DFT (r2SCAN) run on CuK2NbSe4 (space group Fddd) finished: E_form = -1.11 eV per atom
hybrid DFT (HSE06) run on AgBSe4Tl2 (space group P-1) finished: calculated smallest direct gap = 0.66 eV
rev-vdW-DF2 run on ScBC (space group Cmcm) finished: net magnetic moment μ = 0.00 Bohr magnetons per atom
DFT (r2SCAN) run on Cu3Au-type Ni3Sn finished: calculated E_g = 0.00 eV; vs observed: Ni3Sn (P63/mmc): band gap = 0 eV (metallic, no gap)
RPBE against the same mixture run on BCoMo (space group Pnma), compare: mixture finished: RPBE formation energy with respect to the mixture of competing phases = -22 meV/atom
hybrid DFT (HSE06) run on Ca2HfO4 (space group Pbam) finished: calculated E_g = 5.48 eV
hybrid DFT (HSE06) run on Ba3S5Ti (space group I4/mcm) finished: calculated E_g = 2.21 eV
a study of an altermagnet's splitting in HSE06 (with r2SCAN+rVV10's k-mesh correction) run on As4HfK4Mn2 (space group I-42m) (remark: from a coarse k-mesh) finished: HSE06 mean altermagnetic band splitting = 0.359 eV
r2SCAN+rVV10 run on BaMg2P2 (space group Pnma) finished: calculated E_g = 1.52 eV
DFT-PBE run on GaY (space group I41/amd) finished: crystallographic density D_x = 5.47 g/cm^3, decomposition energy (negative if stable) = 8 meV/atom, cohesive energy E_c = 4.07 eV per atom, electronic DOS g(E_F) = 1.02 per eV per atom
DFT-PBE run on SrPt2 (space group Fd-3m) finished: net magnetic moment μ = 0.00 Bohr magnetons per atom
r2SCAN+rVV10 run on Cl2CsI2Lu (space group C2/c) finished: cell volume per atom = 41.2 Å^3/atom
DFT (r2SCAN) run on As2CoHfSc (space group R3m) finished: net magnetic moment μ = 0.00 Bohr magnetons per atom
DFT (r2SCAN) run on HfSc2Te3 (space group R-3) finished: calculated E_g = 0.00 eV
DFT (r2SCAN) run on GdCoP (space group I41md) finished: crystallographic density D_x = 7.96 g/cm^3, decomposition energy (negative if stable) = 151 meV/atom, cohesive energy E_c = 5.09 eV per atom, electronic DOS g(E_F) = 0.60 per eV per atom
hybrid DFT (HSE06) run on Cu2S4TiZn (space group I-4) finished: calculated smallest direct gap = 2.19 eV
DFT (r2SCAN) run on Li7SiZn2 (space group Imma), treated as non-magnetic finished: E_form = -0.11 eV per atom
DFT (r2SCAN) run on LiLaSiS4 (space group I-4) finished: crystallographic density D_x = 3.26 g/cm^3, decomposition energy (negative if stable) = 43 meV/atom, cohesive energy E_c = 4.74 eV per atom
hybrid DFT (HSE06) run on Cl2LaO2Y (space group Pmma) finished: calculated E_g = 6.02 eV
DFT (r2SCAN) run on Cl8Mn3Na2 (space group R-3m) finished: crystallographic density D_x = 2.63 g/cm^3, cohesive energy E_c = 3.48 eV per atom
r2SCAN+rVV10 run on La3NaS3Sn (space group Pm-3m) finished: net magnetic moment μ = 0.00 Bohr magnetons per atom
DFT (r2SCAN) run on Cu2Rh (space group P-3m1), treated as non-magnetic finished: crystallographic density D_x = 10.25 g/cm^3, cohesive energy E_c = 4.37 eV per atom, electronic DOS g(E_F) = 0.677 per eV per atom
hybrid DFT (HSE06) run on CsMg4Bi3 (space group P4/mmm) finished: calculated smallest direct gap = 1.27 eV
DFT (r2SCAN) run on Na2Li3AuS3 (space group C2/m) finished: cell volume per atom = 18.9 Å^3/atom